With HSE06, we obtain for hafnium triselenide (P2$_1$/m) a calculated minimum vertical gap between the valence and conduction bands of 1.30 eV and a calculated electronic band gap E$_g$ with SOC included of 0.81 eV. In the lab, it shows a band gap of 1.02 eV.

Calculations on ordered OsTe$_{1.5}$Se$_{0.5}$ (P2$_1$) with r²SCANh yield a calculated minimum vertical gap between the valence and conduction bands of 0.70 eV, a calculated density of 11.11 g/cm³ and a ΔE vs. competing phases of 43 meV per atom.

With HSE06, we obtain for V$_2$Cr$_2$Tl$_3$KCl$_{10}$F$_2$ (P1) a calculated minimum vertical gap between the valence and conduction bands of 2.85 eV and a calculated electronic band gap E$_g$ with SOC included of 2.83 eV.

With HSE06, we obtain for Ta$_3$NdO$_9$ (P2$_1$/m) (remark: 4f levels left out) a calculated minimum vertical gap between the valence and conduction bands of 4.99 eV and a calculated electronic band gap E$_g$ with SOC included of 4.74 eV.

Calculations on tetragonal CdCoS2 (I-42d) with HSE06 yield a calculated minimum vertical gap between the valence and conduction bands of 3.43 eV and a calculated electronic band gap E$_g$ with SOC included of 3.02 eV.

Calculations on tetragonal BaSm2PdO5 (P4/mbm) with HSE06 (remark: 4f levels left out) yield a calculated minimum vertical gap between the valence and conduction bands of 4.13 eV.

Calculations on K$_{12}$As$_4$O$_{17}$ (P1) with HSE06 yield a calculated minimum vertical gap between the valence and conduction bands of 4.70 eV and a calculated electronic band gap E$_g$ with SOC included of 4.70 eV.

With r2SCAN, we obtain for HfAgKTe$_2$S (Pnma) a calculated minimum vertical gap between the valence and conduction bands of 0.39 eV.